DFT results

formula; symmetry; case; functional; remark; result; lab value
Au4Sn2Se3STe2; P1; -; HSE06; -; calculated bandgap 0.93 eV; -
K2SeI4; I4/mmm; -; r2SCAN; -; "length of lattice vector a 8.161 angstrom; unit-cell parameter c 9.176 angstrom; crystallographic density D_x 3.612 g/cm³; average nearest-neighbor distance 3.070 angstrom"; -
BaCdGa2Al; I-4m2; -; r2SCAN; -; wavenumber of the lowest-lying optical phonon at the Brillouin zone centre (negative if imaginary) 70.67 cm⁻¹; -
GeSiTa10; C2/m, No. 12; -; PBEsol; -; atomic volume 17.0 A^3/atom; -
Cl4O2Rb2Ru; I4/mmm, No. 139; -; LDA; doubtful; reciprocal of the direction-averaged inverse hole effective mass 2.387 m0; -
Mo5V3; P4/mmm, No. 123; -; SG4; -; ΔH_f -0.13 eV per atom; -
Al2In2Sb5Tl; Imm2, No. 44; -; r2SCAN; doubtful: the gap is so narrow that the bands may be inverted; electron effective mass m* 0.02 m0; -
A15 niobium-tin; Pm-3n, No. 223; uniaxially strained by -1.6% along [001]; r2SCAN+D3(BJ)-ATM; -; atomic volume 18.4 A^3/atom; unstrained Nb3Sn (Pm-3n): volume = 18.49 Å³/atom (diffraction)
Ge3SeTe2; Immm, No. 71; -; BLYP; doubtful: it includes the strain energy of another functional's geometry; ΔH_f -0.01 eV per atom; -
CaF4Pb; P4/mmm, No. 123; -; r2SCAN+SOC; -; atomic volume 15.3 A^3/atom; -
Ag2CdCl6Sn; R3, No. 146; -; r2SCAN; -; ΔH_f -0.98 eV per atom; -
MgLa2Y; P4mm; -; LDA (VWN); -; "DOS near E_F (about ±0.2 eV) 1.260 states/eV per atom; mean magnitude of the group velocity on the Fermi surface 2.844 10⁵ m/s"; -